First-principles data

ordered HgS0.5Te0.5 (P-4m2) was studied in PBEsol, where its cell parameter a equals 4.395 angstrom, its lattice parameter c equals 6.184 angstrom, its mass per unit volume equals 7.797 g/cm^3, its average nearest-neighbor distance equals 2.643 angstrom, its minimum first-shell distance around Hg equals 2.595 angstrom and its maximum first-shell bond length around mercury equals 2.785 angstrom.

ordered Sn0.5Si0.25Ge0.25O2 (Immm) (+3% biaxial strain in the (001) plane) was studied in PBE, where its cell parameter a equals 6.250 angstrom, its unit-cell edge length b equals 6.626 angstrom, its lattice parameter c equals 6.523 angstrom, its mass per unit volume equals 5.731 g/cm^3, its average nearest-neighbor distance equals 1.923 angstrom and its minimum first-shell distance around Ge equals 1.910 angstrom.

CsVBr3 (P6_3/mmc) was studied in PBEsol (remark: not the ground state), where its cell parameter a equals 7.454 angstrom, its lattice parameter c equals 6.385 angstrom, its mass per unit volume equals 4.578 g/cm^3, its average nearest-neighbor distance equals 2.826 angstrom, its minimum first-shell distance around Cs equals 3.728 angstrom and its maximum first-shell bond length around cesium equals 3.907 angstrom. In the lab, it shows a = 7.56, c = 6.32 Å (CsNiCl3 type).

Within PBEsol, BaMn2As2 (I4/mmm) is found to have a cell parameter a of 4.010 angstrom, a lattice parameter c of 13.02 angstrom, a mass per unit volume of 6.298 g/cm^3 and an average nearest-neighbor distance of 2.636 angstrom. In experiments on it, a = 4.163, c = 13.448 Å (ThCr2Si2-type tetragonal, powder X-ray diffraction).

SmCo2Ge2 (I4/mmm) was studied in PBEsol, where its cell parameter a equals 3.934 angstrom, its lattice parameter c equals 10.25 angstrom, its mass per unit volume equals 8.654 g/cm^3, its average nearest-neighbor distance equals 2.467 angstrom, its minimum first-shell distance around Co equals 2.311 angstrom and its maximum first-shell bond length around cobalt equals 2.311 angstrom. When it is measured, a = 4.016, c = 10.133 Å (CeAl2Ga2 type).

Within PBE, CdGeAs2 (Amm2) (-1% biaxial strain in the (001) plane) is found to have a cell parameter a of 8.397 angstrom, a unit-cell edge length b of 8.303 angstrom, a lattice parameter c of 12.23 angstrom, a mass per unit volume of 5.217 g/cm^3, an average nearest-neighbor distance of 2.513 angstrom and a minimum first-shell distance around Ge of 2.446 angstrom. In experiments on unstrained CdGeAs2 (I-42d), the density is 5.6 g/cm³ (crystalline state).

CrPtTe4 (P2/m) was studied in rev-vdW-DF2, where its cell parameter a equals 5.585 angstrom, its unit-cell edge length b equals 3.992 angstrom, its lattice parameter c equals 6.859 angstrom, its mass per unit volume equals 8.226 g/cm^3, its average nearest-neighbor distance equals 2.700 angstrom and its conventional-cell β equals 90.20 deg.

Ca3NdMn2O8 (P4mm) was studied in PBE+U, where its cell parameter a equals 3.847 angstrom and its lattice parameter c equals 11.87 angstrom.